## ordered Sn0.5Si0.5HfO4 (space group No. 12)
LDA results
mean atomic volume: 10.9 Å³ per atom

## Mo2Ni (space group No. 140)
GGA-PBEsol results
mean atomic volume: 13.7 Å³ per atom

## BaLa2Pt3Sn3 (space group No. 155)
GGA-PBEsol results
mean atomic volume: 25.3 Å³ per atom

## CuNbO3 (space group No. 12), +1.5% biaxial strain in the (100) plane
HSE06 results
mean atomic volume: 14.3 Å³ per atom
observed: unstrained CuNbO3 (C2/m): volume 13.54 Å³/atom (diffraction)

## Ir5RhSi4 (space group No. 12), +1.2% biaxial strain in the (001) plane
r²SCAN results
mean atomic volume: 14.3 Å³ per atom

## Hf2AlSi2 (space group No. 71)
r²SCAN results
mean atomic volume: 16.6 Å³ per atom

## Pd7Ag (space group Fm-3m)
r2SCAN-L results
mean atomic volume: 15.5 Å³ per atom

## TaMoSiC3 (space group No. 156)
GGA-PBEsol results
mean atomic volume: 12.2 Å³ per atom

## AgZn2InSe4 (space group I-42m)
r2SCAN+rVV10 results
mean atomic volume: 24.9 Å³ per atom

## AlBNP (space group No. 25), -1.2% uniaxial strain along [001]
r²SCAN results
mean atomic volume: 11.1 Å³ per atom

## Sr2Pb (space group Fm-3m)
PET-OMAD-S (machine-learned potential) results
mean atomic volume: 42.5 Å³ per atom
observed: Sr2Pb (Pnma): volume 38.47 Å³/atom (diffraction)

## ScInZr2B4 (space group No. 65)
rMS-RPBEl results
mean atomic volume: 14.9 Å³ per atom